Computed values

Calculations on Co3 In2 Pd3 Sb2 (space group Pmm2) with PBEsol yield a density of states within about 0.2 eV of the Fermi energy of 0.773 states/eV per atom, a spin polarisation of the electronic states near the Fermi level of -31.43 % and a maximum site-projected spin moment of 1.141 μ_B.

With GFN1-xTB (tight binding), we obtain for Al1 Ga3 N4 (space group Pm) a V/N of 12.8 A^3/atom.

With PBEsol, we obtain for K4 P2 Zn1 (space group R$\bar{3}$m) (+0.5% biaxial strain in the (0001) plane) (remark: doubtful) a static dielectric constant of 8.6.

Calculations on B2 Co1 Fe1 (space group Amm2) with SevenNet-0 (machine-learned potential) yield a ΔH$_{f}$ of -0.41 eV atom⁻¹.

With r2SCAN, we obtain for S2 Sb2 Te1 (space group I4/mmm) (at 6 GPa) (remark: doubtful) a density of states within about 0.2 eV of the Fermi energy of 0.093 states/eV per atom.

Calculations on Li2 Nb1 O6 V1 (space group R3) with PET-OMAD-S (machine-learned potential) yield a lowest zone-center optical phonon frequency (negative if imaginary) of 159.6 1/cm.

With r2SCAN, we obtain for Al2 Ga2 O8 Sn1 (space group C2/m) (+1% biaxial strain in the (100) plane) an average electron effective mass of 0.33 mₑ.

With PET-MAD-S 1.6 (machine-learned potential), we obtain for hexagonal-diamond Ge (space group P6$_{3}$/mmc) (remark: without LO-TO splitting) a highest optical phonon frequency at Γ of 290 1/cm. Experimentally, it has a highest zone-centre phonon of 299 cm⁻¹ (4-layer polytype, powder, Raman).

Calculations on a two-dimensional structure of S2 V1 (+0.75% uniaxial strain in its plane, at right angles to a shortest lattice vector) with PBEsol yield an E$_{vac}$ − E$_{F}$ of 5.48 eV.

Calculations on Zr6CN3 (space group R3) (+2.25% uniaxial strain along [0001], other dimensions held) with PET-OMAD-S (machine-learned potential) yield a strain energy per atom of 7.616 meV/atom and a σ$_{uniaxial}$ (tensile > 0) of 7.081 GPa.

With GFN1-xTB (tight binding), we obtain for hcp Rh (space group P6$_{3}$/mmc) (+2.4% uniaxial strain along [11-20]) (remark: without LO-TO splitting) a highest optical phonon frequency at Γ of 187 1/cm.

Calculations on Hf1 Mo1 N2 (space group P3m1) with LDA (remark: doubtful: it includes the strain energy of another functional's geometry) yield a ΔH$_{f}$ of -1.26 eV atom⁻¹.

With PBEsol, we obtain for GaInN2 (space group R-3m) a calculated band-gap energy of 0.51 eV. In experiments on In0.5Ga0.5N (alloy, wurtzite, P63mc), the band gap is 1.75 eV (film, 295 K, optical absorption).

Calculations on Ba1 O2 Se1 Zr1 (space group P4/mmm) (at 2.5 GPa) with PBEsol yield an a of 4.238 angstrom, a c lattice constant of 5.240 angstrom, a calculated density of 5.991 g cm⁻³, a mean NN distance of 2.395 angstrom, a minimum first-shell distance around Se of 2.620 angstrom and a maximum first-shell bond length around selenium of 2.620 angstrom.

Calculations on a two-dimensional structure of I1 K1 (on the lattice of TlI) with HSE06@PBE yield a calculated band-gap energy of 4.95 eV.

Calculations on Hf1 Pt1 Te6 V1 (space group P3m1) with PBE+D3(BJ) yield a density of states within about 0.2 eV of the Fermi energy of 0.507 states/eV per atom, a spin polarisation of the electronic states near the Fermi level of 51.49 % and a maximum site-projected spin moment of 1.586 μ_B.